First-principles data

| formula | symmetry | case | experiment | theory | remark | result |
|---|---|---|---|---|---|---|
| Ti | #225 | - | Ti (P63/mmc): bulk modulus 105.1 GPa (isothermal) | PET-OMat-S (machine-learned potential) | - | bulk elastic modulus 87 GPa |
| In<sub>5</sub>Sb<sub>3</sub>As<sub>2</sub> | #119 | (001)-plane biaxial strain: -1.5% | - | GGA-PBE | - | out-of-plane strain ε<sub>⊥</sub> for the (001) orientation 1.564 % |
| MgCd2ZnO4 | Pm | +3% uniaxial strain along [001], other dimensions held | - | HSE06@PBE | - | theoretical bandgap energy 1.93 eV |
| In<sub>3</sub>AlSc<sub>2</sub>N<sub>6</sub> | #12 | [100]–[010] shear strain: +2.25% | - | LDA | doubtful | m<sub>e</sub>* 0.24 mₑ |
| GaAlO3 | Cm | - | - | MACE-MPA-0 (machine-learned potential) | - | atomic volume 10.3 Å³/atom |
| Ba2BiNbO6 | Pmm2 | - | - | GGA-PBEsol | - | atomic volume 17.3 Å³/atom |
| V<sub>3</sub>Na<sub>2</sub>Cl<sub>8</sub> | #166 | - | - | GGA-PBE | not the ground state | largest local magnetic moment (spin contribution) 2.458 Bohr magnetons |
| Ga | #64 | (100)-plane biaxial strain: +3.6% | - | SevenNet-l3i5 (machine-learned potential) | - | strain energy per atom 4.746 meV per atom; direction-averaged in-plane stress σ<sub>ip</sub> (positive for tension) 0.950 GPa |
| NiFe | C2/m | - | Fe0.5Ni0.5 (alloy, Fm-3m): saturation moment per atom 1.69 μB (experimental value quoted from Swartzendruber et al.) | GGA-PBE | - | net magnetization 1.64 μB/atom |
| BaCaNb2O6 (barium calcium niobium oxide) | P4/mmm | -3% (001) biaxial strain | - | revPBE | - | strain energy per atom 28.78 meV per atom; direction-averaged in-plane stress σ<sub>ip</sub> (positive for tension) -12.23 GPa |
| Re<sub>4</sub>STe<sub>7</sub> | #156 | - | - | MS2 | - | mean density of states in a window of roughly ±0.4 eV centred on E<sub>F</sub> 0.732 states/eV per atom; spin polarization ratio near the Fermi energy 20.54 %; largest local magnetic moment (spin contribution) 0.705 Bohr magnetons |
| Hf2TiIrSi4 | Pm | -2.25% uniaxial strain along [010] | - | GGA-PBEsol | - | atomic volume 15.3 Å³/atom |
| CoFe<sub>3</sub>B<sub>2</sub> | #42 | (010)-plane biaxial strain: +0.8% | - | PET-OMat-S (machine-learned potential) | - | atomic volume 9.0 Å³/atom |
| RuCuAl2 | Cmme | - | - | GGA-PBE | - | atomic volume 13.5 Å³/atom |
| SiGe | #164 | - | - | r²SCAN | doubtful: it includes the strain energy of another functional's geometry | ΔH<sub>f</sub> 0.03 eV atom⁻¹ |
| GeBiSbTe4 | R3m | +1.6% [1-100] uniaxial strain | - | rev-vdW-DF2 | - | lattice parameter a 4.368 angstrom; unit cell dimension c 39.90 angstrom; density 6.979 g/cm3; mean nearest-neighbour (NN) spacing 3.015 angstrom; distance from germanium to the closest atom in its first coordination shell 2.897 angstrom; longest Ge bond length in the first coordination shell 3.095 angstrom |
| SnSi11 | P3m1 | on the lattice of GeSi11 | - | LDA | - | mean density of states in a window of roughly ±0.4 eV centred on E<sub>F</sub> 0.078 states/eV per atom |
| NbGe | Fm-3m | - | - | r²SCAN | - | atomic volume 18.2 Å³/atom |
| MoWS<sub>2</sub>Te<sub>2</sub> | #187 | - | - | PBE+D3(BJ) | - | ΔH<sub>f</sub> -0.53 eV atom⁻¹ |
| Pb<sub>2</sub>SrBaO<sub>6</sub> | #51 | Pmma-ordered, unlike-pair fraction 33% | - | r²SCAN | - | ΔH<sub>f</sub> -1.95 eV atom⁻¹ |
| TaAlO<sub>4</sub> | #36 | - | - | GGA-PBEsol | doubtful | m<sub>e</sub>* 2.07 mₑ |
| half-Heusler CoTiSb | - | +2.4% strain applied along the [110] axis | - | GGA-PBEsol | - | frequency of the lowest Γ-point optical mode (negative values denote imaginary frequencies) 228.1 cm⁻¹; orientationally averaged electronic relative permittivity ε<sub>r</sub>,∞ 20.03; mean long-wavelength refractive index 4.476 |
| rock-salt MgS | #225 | (001)-plane biaxial strain: +2% | - | GW (G0W0@PBEsol) | - | theoretical E<sub>g</sub>^dir 4.892 eV |
| MnZn<sub>2</sub>Si | #225 | pressure: 12 GPa | - | LDA | - | spin polarization ratio near the Fermi energy -63.11 %; largest local magnetic moment (spin contribution) 2.360 Bohr magnetons |
| MoIrO<sub>5</sub> | #38 | (001)-plane biaxial strain: -0.8% | - | GGA-PBEsol | - | lattice parameter a 3.723 angstrom; unit-cell edge length b 3.877 angstrom; unit cell dimension c 12.39 angstrom; density 6.839 g/cm3; mean nearest-neighbour (NN) spacing 1.873 angstrom; distance from oxygen to the closest atom in its first coordination shell 1.778 angstrom |
| PbSi3C4 | Amm2 | Pm order | - | PBE+D3 | - | theoretical bandgap energy 0.64 eV |
| GaLiS<sub>2</sub> | #166 | - | - | GGA-PBE | - | m<sub>e</sub>* 0.45 mₑ |
| MgPbSeTe | #160 | - | - | vdW-DF | - | m<sub>h</sub>* (harmonic average over directions) 0.324 mₑ |
| L10 ZnPt | - | (001)-plane biaxial strain: -2% | unstrained ZnPt (P4/mmm): volume 14.40 Å³/atom (diffraction) | LDA | - | atomic volume 13.4 Å³/atom |
| SnSi<sub>7</sub>C<sub>5</sub>Ge<sub>3</sub> | #6 | (010)-plane biaxial strain: -0.75% | - | GGA-PBEsol | - | longest Ge bond length in the first coordination shell 2.607 angstrom; out-of-plane strain ε<sub>⊥</sub> for the (010) orientation 0.411 % |
| NiCoMn<sub>2</sub> | #47 | pressure: 4 GPa | - | PET-OMat-S (machine-learned potential) | - | atomic volume 10.4 Å³/atom |
| NbRbO<sub>3</sub> | #6 | fixed KNbO<sub>3</sub> cell | - | GGA-PBEsol | doubtful: the cells may differ in a second way, such as a distortion that only some of them made, so their differences needn't come from the stated change | mean nearest-neighbour (NN) spacing 2.099 angstrom; mean distance between the rubidium site and the 12 closest atoms 2.829 angstrom |